First-principles data

Calculations on ordered Ge0.25Si0.75 (space group #156) (biaxially strained by -1.6% in the (0001) plane) with GW (G0W0 from PBE) yield a calculated minimum direct band gap of 1.556 eV.
Calculations on cubic Sr2Si (space group #225) with HSE06@PBE yield a calculated minimum direct band gap of 0.800 eV.
With PBE0, we obtain for ZnTe (space group F-43m) (+1% biaxial strain in the (001) plane) a calculated minimum direct band gap of 2.803 eV. When unstrained ZnTe (zincblende, F-43m) is measured, the band gap is 2.3 eV.
Calculations on cooperite (PtS) with GW (G0W0 from PBE) yield a calculated minimum direct band gap of 1.240 eV. In experiments on it, the band gap is 1.4 eV (powder, diffuse reflectance).
Calculations on Rb2SiF6 (space group #225) (lattice fixed to that of K2SiF6) with GW (G0W0 from PBE) yield a calculated minimum direct band gap of 12.20 eV.
Calculations on Al2InPAs2 (space group #156) (lattice fixed to that of GaAl2PAs2) with SCAN yield a calculated minimum direct band gap of 1.720 eV.
Calculations on AlScYN3 (space group #156) (biaxially strained by -2% in the (0001) plane) with HSEsol yield a calculated minimum direct band gap of 2.434 eV.
Calculations on marcasite-type RuP2 with GW (G0W0 from PBEsol) yield a calculated minimum direct band gap of 1.474 eV.
Calculations on vacancy-ordered double perovskite Cs2TeI6 (biaxially strained by +0.8% in the (001) plane) with DFT-PBEsol yield a calculated minimum direct band gap of 1.512 eV.
Calculations on B3N2P (space group #119) (lattice fixed to that of B3N2As) with DFT-PBEsol yield a calculated minimum direct band gap of 1.597 eV.
Calculations on Au2S (space group Pn-3m) (+2% biaxial strain in the (001) plane) with PBEsol+D3 yield a calculated minimum direct band gap of 1.613 eV.
With DFT-HSE06, we obtain for half-Heusler PtHfGe a calculated minimum direct band gap of 2.125 eV.